DFT results

Ge₇Se₆Te (C2/m) / DFT (r2SCAN) / E_form: -0.11 eV atom⁻¹
MgHg₄Zn₂S₇ (Imm2) / DFT (r2SCAN) / m_e*: 0.11 m_e
Ti₃Nb₃Ge₄ (Amm2), -2% biaxial strain in the (001) plane / DFT (r2SCAN) / lattice constant a: 3.438 Å / unit-cell edge length b: 9.419 Å / c: 9.808 Å / volumetric mass density: 7.453 g/cm^3 / average nearest-neighbor distance: 2.560 Å / distance from niobium to the closest atom in its first coordination shell: 2.625 Å
B2 ruthenium aluminide (Pm3̄m) / hybrid DFT (HSE06) / cell volume per atom: 13.1 Å3/atom; vs experiment: volume = 13.39 Å³/atom (diffraction)
Pd4Pt4Si3Ge (I4mm) / DFT-LDA / density of states within about 0.4 eV of the Fermi energy: 0.210 states/eV per atom
RuIr₂AgCu₄ (R3̄m) / SevenNet-0 (machine-learned potential) / lowest zone-center optical phonon frequency (negative if imaginary): 60.11 1/cm
PbCdSTe (R3m), +3% biaxial strain in the (0001) plane / hybrid DFT (HSE06) / computed minimum direct energy gap: 1.072 eV / strain energy: 12.11 meV per atom / mean in-plane stress σ_∥ (positive = tensile): 2.365 GPa
Li₂MgI₄ (Imma) / DFT (PBEsol) / E_form: -1.30 eV atom⁻¹
ZrMo₂S₈ (C2/m) / GFN1-xTB (tight binding) (remark: doubtful: it relaxed to a cell whose proportions differ from the given one's by over 8%) / computed minimum direct energy gap: 1.164 eV
PbBi2HfO6 (R3) / DFT (PBEsol) (remark: doubtful: the cell is unstable against strain in DFT) / elastic stiffness coefficient c44: 26.56 GPa / Poisson's ratio (Hill): 0.414 / polycrystalline longitudinal sound velocity: 3.365 km s⁻¹
NaMgSbI₆ (P312) / SevenNet-l3i5+D3(BJ) (machine-learned potential) / cell volume per atom: 37.3 Å3/atom
NbNi₇ (P6̄m2) / DFT (PBEsol) / elastic stiffness coefficient c33: 405.9 GPa / elastic stiffness coefficient c44: 70.05 GPa / Poisson's ratio (Hill): 0.333 / polycrystalline longitudinal sound velocity: 6.075 km s⁻¹ / shear sound speed (polycrystalline): 3.039 km s⁻¹ / Θ_D (elastic): 454.4 K
Pt₂Pd₈MgInGe₂ (I4/mmm) / r2SCAN+rVV10 / density of states within about 0.4 eV of the Fermi energy: 0.581 states/eV per atom
NbMn8Fe3 (P3m1) / SevenNet-0 (machine-learned potential) / Voigt–Reuss–Hill shear modulus: 37.29 GPa / VRH Young's modulus: 100.7 GPa / elastic stiffness coefficient c11: 172.3 GPa / elastic stiffness coefficient c12: 81.07 GPa / elastic stiffness coefficient c13: 80.52 GPa / elastic stiffness coefficient c33: 175.9 GPa
ilmenite-type zinc metastannate (R3̄), -3% uniaxial strain along [0001], other dimensions held / mBJ (remark: doubtful) / hole effective mass (harmonic mean over directions): 3.193 m_e
ScPbIO6 (P312) / DFT (PBEsol) / bulk modulus K: 93 GPa